- NaCr₅Se₈ (No. 12): SCAN+rVV10 max. atomic spin moment m_s 3.116 Bohr magnetons
- MgBi₂O₆ (No. 136), Cr replacing Bi (CrBi), 1 in 8: r2SCAN (remark: doubtful) max. atomic spin moment m_s 0.897 Bohr magnetons
- NaTi2Cl6 (P-31m): PBEsol (remark: doubtful: it relaxed to a cell whose proportions differ from the given one's by over 8%) max. atomic spin moment m_s 1.174 Bohr magnetons
- CsCaMnCl₆ (No. 5), (1 0 0) face, 13.8 Å film: N12 max. atomic spin moment m_s 3.584 Bohr magnetons
- cubic Mn₂FeGa, (1 1 0) face, 8.0 Å film: PBEsol (remark: doubtful: the cells may be in different spin or electronic states, so their differences needn't come from the stated change) max. atomic spin moment m_s 3.035 Bohr magnetons
- WCoPt2 (I4/mmm), (100) surface, 5.7 Å film: r2SCAN max. atomic spin moment m_s 2.024 Bohr magnetons
- CaV₂O₅ (No. 59): PBEsol max. atomic spin moment m_s 0.691 Bohr magnetons
- CrGaSe₃ (No. 11), sheet, 2 layers: HISS max. atomic spin moment m_s 3.183 Bohr magnetons
- MnAu₂Ag (No. 119), (1 0 0) face, 8.0 Å film: HSE06 max. atomic spin moment m_s 4.665 Bohr magnetons
- CaCoF₄ (No. 88), (0 0 1) face, 10.9 Å film: LDA max. atomic spin moment m_s 2.730 Bohr magnetons
- RbNiC₂N₂Br (No. 139): PBEsol max. atomic spin moment m_s 1.431 Bohr magnetons
- ZnMoF₆ (No. 12): HSE06+SOC max. atomic spin moment m_s 1.738 Bohr magnetons, highest atom-resolved orbital moment m_L in absolute value 0.191 Bohr magnetons
- NiTa2O6 (P42/mnm): rMS-RPBEl max. atomic spin moment m_s 1.653 Bohr magnetons [experiment: ordered moment 1.93 μB (tri-rutile, for Ni, 2 K, neutron powder diffraction)]
- CmCl3 (P63/m), (10-10) surface, 19.1 Å film: r2SCAN max. atomic spin moment m_s 6.777 Bohr magnetons
- HoAgTe2 (P-421m): HSE06 max. atomic spin moment m_s 4.000 Bohr magnetons
- Zr₁₂Si₄O₃₁F (No. 8): r2SCAN+D3(BJ)-ATM max. atomic spin moment m_s 0.371 Bohr magnetons
- TiAl2Br8 (C2/c): r2SCAN max. atomic spin moment m_s 1.690 Bohr magnetons
- VSnS₂Se₂ (No. 8): HSEsol max. atomic spin moment m_s 1.296 Bohr magnetons
- CdMn₂Br₆ (No. 162), sheet, 1 layer: r2SCAN+rVV10 max. atomic spin moment m_s 4.614 Bohr magnetons
- CoOsF6 (R-3), (11-20) surface, 10.4 Å film: HSE06 max. atomic spin moment m_s 2.709 Bohr magnetons
- BaIrSbO₆ (No. 149): LDA max. atomic spin moment m_s 1.066 Bohr magnetons
- Ca₂RuAgO₆ (No. 146): MS-B86bl max. atomic spin moment m_s 1.328 Bohr magnetons
- SrV₂O₅ (No. 11): PBEsol (remark: doubtful: it relaxed to a cell whose proportions differ from the given one's by over 8%) max. atomic spin moment m_s 0.883 Bohr magnetons
- Gd2O2Te (I4/mmm), (101) surface, 11.2 Å film: r2SCAN max. atomic spin moment m_s 6.756 Bohr magnetons